{"formula": "monoclinic Bi₆Zn₂Ru₈O₂₇", "sg": "C2", "xc": "DFT-r2SCAN", "largest atomic moment [μB]": 0.99, "magnetisation [T]": 0.00, "size of the spin polarisation at Fermi level [%]": 55}
{"formula": "rhombohedral YFO", "sg": "R-3c", "lab value": "YFeO3 (Pnma): saturation magnetisation 0.0105 T (orthoferrite, weak net moment)", "xc": "r²SCAN+U", "largest atomic moment [μB]": 3.93, "magnetisation [T]": 0.00, "lead of parallel spins over the best other order [meV per magnetic atom]": -232}
{"formula": "rhombohedral FeIn(BO₃)₂", "sg": "R-3", "xc": "r²SCAN+U", "largest atomic moment [μB]": 4.08, "magnetisation [T]": 0.00, "lead of parallel spins over the best other order [meV per magnetic atom]": -7}
{"formula": "YNbSi", "sg": "P4/nmm", "xc": "DFT-PBEsol", "remark": "the magnetic order is undecided", "largest atomic moment [μB]": 0.16, "magnetisation [T]": 0.10, "size of the spin polarisation at Fermi level [%]": 4, "lead of parallel spins over the best other order [meV per magnetic atom]": 2}
{"formula": "cubic MnSc₂Se₄", "sg": "Fd-3m", "lab value": "ordered moment 3.57 μB (for Mn, 1.25 K, neutron powder diffraction), saturation moment per atom 0.6786 μB (single crystal, in a saturating field, 0.5 K, pulsed-field magnetization to 23 T)", "xc": "DFT-r2SCAN", "largest atomic moment [μB]": 4.30, "magnetisation [T]": 0.00, "lead of parallel spins over the best other order [meV per magnetic atom]": -5}
{"formula": "trigonal FeZrSbO₆", "sg": "P312", "xc": "r²SCAN+U", "largest atomic moment [μB]": 4.02, "magnetisation [T]": 0.00, "lead of parallel spins over the best other order [meV per magnetic atom]": -3}
{"formula": "monoclinic CaFeSi₂O₆", "sg": "C2/c", "xc": "r²SCAN+U+rVV10", "largest atomic moment [μB]": 3.48, "magnetisation [T]": 0.00, "lead of parallel spins over the best other order [meV per magnetic atom]": -2}
{"formula": "orthorhombic LuMgCrS₄", "sg": "Imma", "xc": "DFT-r2SCAN", "largest atomic moment [μB]": 2.80, "magnetisation [T]": 0.00, "lead of parallel spins over the best other order [meV per magnetic atom]": -6}
{"formula": "orthorhombic TlGdMo₂O₈", "sg": "Pbcn", "xc": "r²SCAN+U", "remark": "the magnetic order is undecided", "largest atomic moment [μB]": 6.87, "magnetisation [T]": 0.00, "lead of parallel spins over the best other order [meV per magnetic atom]": 0.0}
{"formula": "orthorhombic ScMn₂", "sg": "Cmcm", "xc": "DFT-r2SCAN", "largest atomic moment [μB]": 3.37, "magnetisation [T]": 0.01, "size of the spin polarisation at Fermi level [%]": 25}
{"formula": "gamma-CuMoO4", "sg": "P-1", "xc": "r²SCAN+U", "remark": "the magnetic order is undecided", "largest atomic moment [μB]": 0.73, "magnetisation [T]": 0.00, "lead of parallel spins over the best other order [meV per magnetic atom]": -18}
{"formula": "orthorhombic MnSnSb", "sg": "Fmmm", "xc": "DFT-r2SCAN", "largest atomic moment [μB]": 3.78, "magnetisation [T]": 0.00, "size of the spin polarisation at Fermi level [%]": 0.00, "lead of parallel spins over the best other order [meV per magnetic atom]": -45}
{"formula": "tetragonal ScMgGa₂", "sg": "P4/mmm", "xc": "DFT-r2SCAN", "largest atomic moment [μB]": 0.31, "magnetisation [T]": 0.00, "size of the spin polarisation at Fermi level [%]": 0.00, "lead of parallel spins over the best other order [meV per magnetic atom]": -13}
{"formula": "Fe6Ge2Si", "sg": "P-62m", "xc": "DFT-r2SCAN", "largest atomic moment [μB]": 2.64, "magnetisation [T]": 1.40, "size of the spin polarisation at Fermi level [%]": 52, "lead of parallel spins over the best other order [meV per magnetic atom]": 50}
{"formula": "rhombohedral Sc₄S", "sg": "R-3m", "xc": "DFT-r2SCAN", "remark": "the magnetic order is undecided", "largest atomic moment [μB]": 0.54, "magnetisation [T]": 0.00, "size of the spin polarisation at Fermi level [%]": 0.00, "lead of parallel spins over the best other order [meV per magnetic atom]": -4}
{"formula": "C15 ZrCo2", "sg": "Fd-3m", "xc": "DFT-r2SCAN", "largest atomic moment [μB]": 1.39, "magnetisation [T]": 0.56, "size of the spin polarisation at Fermi level [%]": 33, "lead of parallel spins over the best other order [meV per magnetic atom]": 49}